Calculated properties

* TiCu₂Tl₂Se₄ (P4₂/mcm): HSE06 theoretical smallest valence-to-conduction band separation at the same k-point 1.91 eV
* Ga₂ScAsO₆ (P-3): HSE06 theoretical bandgap 5.05 eV
* chalcopyrite ZnGeP₂: r2SCAN+rVV10 maximum electromechanical coupling coefficient k_t² 0.0 %, maximum longitudinal piezoelectric coefficient d33 0.3 pC/N, highest longitudinal piezoelectric stress constant 0.04 C/m², piezoelectric voltage coefficient g33 along the direction of its maximum 2.9 mV m/N, hydrostatic piezoelectric strain constant 0.0 pC/N, largest shear piezoelectric strain constant 1.0 pC/N
* HB₄O₅F₃ (P1): r2SCAN heat of formation -2.51 eV atom⁻¹
* ReIrAs₂Te₂ (P2₁): r2SCAN+rVV10 heat of formation -0.31 eV atom⁻¹
* Cu₂Ti₂CsAs₃ (P-4m2): r2SCAN average volume per atom 22.2 Å³ per atom
* CsAsF₆ (R-3): r2SCAN (remark: without LO-TO splitting) maximum zone-center phonon frequency (no LO-TO splitting) 673 1/cm
* SnPd₂Li₂ (R-3m): r2SCAN crystallographic density Dx 7.36 g/cc, E_compound − E_competing phases 37 meV per atom, cohesive energy 3.47 eV atom⁻¹, N(EF) 0.31 per eV per atom
* perovskite RhTmO₃: r2SCAN G 79 GPa, tensile modulus 211 GPa
* Pd₅Zr (Cmmm): r2SCAN average volume per atom 15.7 Å³ per atom
* Be₄AgSc (P-6m2): r2SCAN crystallographic density Dx 4.23 g/cc, cohesive energy 3.74 eV atom⁻¹, N(EF) 0.323 per eV per atom
* alpha-MgLiP, start: r²SCAN: GW (G₀W₀@r2SCAN) theoretical bandgap 2.74 eV; vs experiment: band gap 2.43 eV (optical)
* SnInAuPt (P3m1): r2SCAN net spin moment 0.00 μB per atom
* AgPd (P4/nmm): phonons alone in PBEsol, at 300 K electron mean free path at 300 K 28.4 nm
* WN₂H (P3m1): r2SCAN average volume per atom 10.0 Å³ per atom
* LiAl(CN2)2 (Pnnm): LDA net spin moment 0.00 μB per atom
* MnCaO₃ (R-3c): r2SCAN heat of formation -2.61 eV atom⁻¹; vs experiment: MnCaO3 (Pnma): formation enthalpy -1238 kJ/mol (powder)
* SnTiBa₂O₆ (Fm-3m): DD-r2SCANH with spin-orbit coupling theoretical bandgap 5.19 eV
* BeB₂C₂ (Pmm2): r2SCAN average volume per atom 7.9 Å³ per atom
* AgBa₂S₂Br₂ (I4/mmm): r2SCAN+rVV10 average volume per atom 29.1 Å³ per atom
* In2NbS2 (R3m): r2SCAN+rVV10 heat of formation -0.85 eV atom⁻¹
* PtMgNaH₆ (F-43m): r2SCAN net spin moment 0.00 μB per atom
* MnP-type PdSi (Pnma): r2SCAN mean absorption cross section per unit volume of a small sphere in water at wavelengths from 700 to 1350 nm 8.3 μm² per μm³, mean absorption cross section per unit volume of a small sphere in water at wavelengths from 400 to 700 nm 13.8 μm² per μm³
* TcLaSiH (P4/nmm): a learned potential, on a structure that the potential relaxed and DFT didn't equilibrium volume V0 from ML force field relaxation only (no DFT relaxation) 16.86 Å³ per atom, formation energy from a machine-learning potential on its own relaxed structure without DFT relaxation -0.599 eV atom⁻¹, MLIP energy above competing phases (MLIP-relaxed structure, no DFT relaxation) 37 meV per atom